Measurements on NbAs (I41md) find a volume of 17.39 Å³/atom (diffraction). Within DFT (PBEsol), niobium monoarsenide (NbAs) (space group I41md) is found to have an average volume per atom of 17 Å³/atom.